Computed values

Task: estimate the r2SCAN result for rock-salt LiCl in Fm-3m (+1% biaxial strain in the (001) plane) (remark: doubtful).
Answer: volume 16.6 Å³/atom
Experiment gives unstrained LiCl (Fm-3m) a volume of 17.00 Å³/atom (diffraction).